We ran PBEsol on BiSbSeTe₂ (C2, #5) and found that its volume is 30.5 Å³ per atom.
We ran PBEsol on Ag₂Al₅ (C2/m, #12) and found that its volume is 16.2 Å³ per atom.
We ran r²SCAN+D3(BJ) on urea (CH4N2O) (P-421m) (at 6 GPa) and found that its volume is 7.3 Å³ per atom. Experiment gives CH4N2O (P-421m) at ambient pressure a volume of 9.11 Å³/atom (293 K, diffraction).
We ran r²SCAN+SOC on Cu3Mo13 (Amm2) and found that its volume is 15.0 Å³ per atom.